a surface layer of Pd3Au on the (0001) face of ruthenium was studied in RPBE with the computational hydrogen electrode, where its oxygen reduction overpotential equals 0.444 V and its hydrogen overpotential equals 0.04 V. cubic perovskite CsCaF3 in Pm-3m was studied in r2SCAN meta-GGA, where its calculated band gap equals 8.05 eV. rubidium tetrafluoroborate (RbBF4) in P-43m was studied in r2SCAN meta-GGA, where its cell volume per atom equals 16.0 Å3/atom. In experiments on RbBF4 (Pnma), the volume is 15.61 Å³/atom (diffraction). uranium dialuminide (UAl2) in P63/mmc was studied in r2SCAN meta-GGA, where its magnetic moment equals 0.00 μB/atom. ZrO2: monoclinic ZrO2 with 1 Nb added, and 1 O and 1 Zr removed, in charge state +1, structure 13daff was studied in our DFT code (PBEsol), where its energy relative to the initial configuration equals -0.29 eV. Within PySCF (B3LYP, small basis), Ge(CH3)2[N(CH3)2]2 (T = 120 °C) is found to have an ETS(oxide) of 0.13 eV, a reaction energy E_rxn on the oxide substrate of -0.63 eV and a log₁₀(selectivity for oxide) of 14.3. Na2ScO2F in P-3m1 was studied in BEEF-vdW, where its calculated smallest direct gap equals 4.74 eV. Within r²SCAN+rVV10, against HSE06's band edges, interstitial H in LiLaSiS4 in Ama2 is found to have a donor CTL below the CB minimum of 1.49 eV, an acceptor level above the VBM of 2.06 eV and a distance of the deepest charge transition level from the closer band edge of 1.49 eV. Within HSE (33% exact exchange) defect energies in mass action, SnS doped to 10^19.7 cm⁻³ with sodium and grown at 500 °C with the anion chemical potential a fraction 1 of the way from the anion-poor to the anion-rich limit is found to have a log10 p (cm^-3) of 19.71, a log₁₀ of the charge carried by compensating defects in e per cm³ of 15.63 and a dopant supersaturation of -0.0248 eV. The (331) face of YPd2Sn in Fm-3m was studied in r²SCAN+rVV10, where its surface formation energy equals 1.45 J m-2. Within mBJ, SrBi2O6 in P-31m is found to have a calculated TB-mBJ bandgap of 2.69 eV. Experimentally, SrBi2O6 (P-31m) has an optical gap of 2.0 eV (diffuse reflectance). Within r2SCAN meta-GGA, Al2Ti5N3 in R-3m is found to have an E_f of -1.42 eV atom⁻¹. The (010) face of vanadium arsenide (VAs) in Cmcm was studied in r2SCAN meta-GGA, where its vacuum work function equals 5.05 eV. The (310) surface of ReAl12 in Im-3 was studied in r2SCAN meta-GGA, where its vacuum work function equals 4.28 eV. Within r2SCAN meta-GGA, AlO(OH) in Cmc21 is found to have an electronic contribution to the dielectric constant from r2SCAN of 2.74. Within r²SCAN+U, MnV2O7 in C2 is found to have a magnetic moment of 0.00 μB/atom. Within HSE06 hybrid DFT, P/CF3-functionalized Si(111) (P:CF3 = 2:1, ε = +3%) is found to have a surface ionization potential of 6.43 eV and an electron affinity of 5.51 eV. Within DFT (PBEsol), ThRuZn in Pnma is found to have a magnetic moment of 0.00 μB/atom. threefold-coordinated F in 4.6 nm HfO2 on 1.6 nm SiO2 with a +0.2 V dipole was studied in HSE06 trap levels in multiphonon rate equations with Poisson's equation, where its log₁₀ of the threshold voltage shift ΔVth in mV equals -0.0830. Within VASP (PBEsol with hybrid band edges), WS2, doped with 10^20.7 cm⁻³ Nb, grown at 900 °C with anion share 0.9 (remark: in holes, at the solubility limit) is found to have a common logarithm of the doping limit per cubic centimetre of 20.09. antifluorite diberyllium boride was studied in r2SCAN meta-GGA, where its E_f equals 0.05 eV atom⁻¹. When it is measured, the formation enthalpy is -16.7 kcal/mol (298 K). NiRh2Sb3Te3 in Pmn21 was studied in r2SCAN meta-GGA, where its magnetic moment equals 0.00 μB/atom. thallium cadmium triiodide (TlCdI3) in Pnma was studied in r²SCAN+rVV10, where its E_f equals -0.72 eV atom⁻¹. Within r²SCAN+rVV10, the (001) face of Y2CuO2I3 in P4/nmm is found to have an E_vac − E_VBM of 4.92 eV.